Compound  Symmetry  Case  Method  Remark  Result  experiment
orthorhombic Mo<sub>3</sub>Nb<sub>2</sub>Ta  Amm2, no. 38  (010) face, 4.8 Å thick  r2SCAN+SOC  -  mean density of states in a window of roughly ±0.2 eV centred on E<sub>F</sub> 0.840 states/eV per atom  -
CoNi2Sn4  R-3m  Zn substituting for Ni, 1 in 8  HSE12s  -  mean density of states in a window of roughly ±0.4 eV centred on E<sub>F</sub> 0.376 states/eV per atom  -
rhombohedral In<sub>2</sub>LaMgPd<sub>4</sub>  R-3m, no. 166  (11-20) face, 6.8 Å thick  r²SCAN  -  mean nearest-neighbor separation 2.732 Å; distance between the top and bottom atomic planes of the slab 4.685 Å; separation of the closest pair of atoms 2.647 Å  -
CoNi7  Fm-3m  -  r²SCAN  -  computed energy gap 0.00 eV  -
LaFeSi3  I4mm  -  PBEsol+DMFT  -  largest screened d-shell local moment in the paramagnetic phase 0.162 Bohr magnetons; maximum instantaneous local moment of a d shell 1.653 Bohr magnetons; mass enhancement m*/m 1.203  -
rock-salt CeN  -  -  GGA-PBEsol  -  lattice parameter a 4.989 Å  a = 5.01 Å (NaCl type)
monoclinic Mg<sub>2</sub>N<sub>3</sub>Ta  C2/m, no. 12  (010) face, 13.9 Å thick  HISS+SOC  -  electron affinity 3.66 eV  -
rhombohedral Al<sub>2</sub>Ta<sub>3</sub>W<sub>3</sub>  R32, no. 155  -  SCAN  doubtful: it includes the strain energy of another functional's geometry  formation energy -0.12 eV atom⁻¹  -
TiNb3B4  Pmm2  Ga substituting for B (site 4 of 4), 1 in 16  OFR2  doubtful: it includes the strain energy of another functional's geometry  substitution energy 2.13 eV  -
monoclinic Ni<sub>2</sub>Pt<sub>2</sub>W  C2/m, no. 12  -  r²SCAN  -  mean density of states in a window of roughly ±0.2 eV centred on E<sub>F</sub> 0.734 states/eV per atom  -
rhombohedral N<sub>2</sub>ScY  R3m, no. 160  neutral native N interstitial (N<sub>i</sub>), 48-atom supercell, elemental reference states  LDA  doubtful: it includes the strain energy of another functional's geometry  E<sub>f</sub> 1.52 eV  -
hexagonal Hf<sub>5</sub>N<sub>6</sub>Ti  P-6m2, no. 187  Bi at the Hf position (BiHf) (site 3 of 3), 1 in every 20 substituted  BEEF-vdW  -  mean density of states in a window of roughly ±0.4 eV centred on E<sub>F</sub> 0.268 states/eV per atom  -
orthorhombic Cr<sub>3</sub>Nb<sub>6</sub>VZr<sub>2</sub>  Cmmm, no. 65  -  r²SCAN  -  formation energy 0.20 eV atom⁻¹  -
monoclinic Cu<sub>2</sub>HfSe<sub>2</sub>Te  C2/m, no. 12  (110) face, 11.5 Å thick  vdW-DF2  -  VBM depth below vacuum 5.61 eV  -
tetragonal Co<sub>3</sub>Fe<sub>3</sub>Ni<sub>2</sub>Pt<sub>2</sub>  P4mm, no. 99  -  PBEsol+DMFT  -  largest screened d-shell local moment in the paramagnetic phase 2.411 Bohr magnetons; maximum instantaneous local moment of a d shell 2.672 Bohr magnetons  -
CdF2  P42/mnm  (110) surface, 10.8 Å film  BEEF-vdW  doubtful: it includes the strain energy of another functional's geometry  surface formation energy 0.47 J/m²  -
Cu2PS4  I-42m  As substituting for P, 1 in 8  r2SCAN+D3(BJ)+SOC  -  mean density of states in a window of roughly ±0.4 eV centred on E<sub>F</sub> 0.699 states/eV per atom  -
trigonal As<sub>2</sub>NaPb<sub>2</sub>Rb  P3m1, no. 156  (11-20) face, 6.4 Å thick  MS1  -  VBM depth below vacuum 3.46 eV  -
orthorhombic CdCsLaTe<sub>3</sub>  Cmcm, no. 63  neutral La monovacancy (VLa), 36-atom supercell, elemental reference states  rSCAN  doubtful: it includes the strain energy of another functional's geometry  E<sub>f</sub> 7.25 eV  -
cubic Ca<sub>6</sub>HfS<sub>8</sub>  Fm-3m, no. 225  -  PET-OMAD-S (machine-learned potential)  -  Hill-averaged shear modulus G<sub>H</sub> 32.29 GPa; isotropic Young's modulus in the Voigt–Reuss–Hill (VRH) scheme 81.06 GPa; elastic stiffness c11 114.4 GPa; elastic stiffness c12 25.61 GPa; elastic stiffness c44 26.03 GPa; ν<sub>H</sub> 0.255  -
monoclinic PtS<sub>7</sub>Sn<sub>2</sub>TeV  Cm, no. 8  -  r²SCAN  -  mean density of states in a window of roughly ±0.4 eV centred on E<sub>F</sub> 0.349 states/eV per atom; spin polarization near the Fermi level 42.49 %; highest spin magnetic moment among all atomic sites 1.631 Bohr magnetons; excess enthalpy over a mechanical mixture of R3m Sn<sub>3</sub>PtS<sub>7</sub>Te and R3m V<sub>3</sub>PtS<sub>7</sub>Te 37.53 meV per atom  -
SrTiO3  P21/m  -  HSE06  -  separation of the closest pair of atoms 1.744 Å  -
monoclinic CrMgO<sub>7</sub>P<sub>2</sub>  C2, no. 5  neutral O monovacancy (VO) (site 4 of 4), supercell of 33 atoms  WC  -  cell spin magnetic moment 12 Bohr magnetons; highest spin magnetic moment among all atomic sites 3.737 Bohr magnetons  -
3R-CuInO<sub>2</sub>  -  -  GGA-PBEsol  -  mean atomic volume 13.6 A^3/atom  volume = 13.60 Å³/atom (diffraction)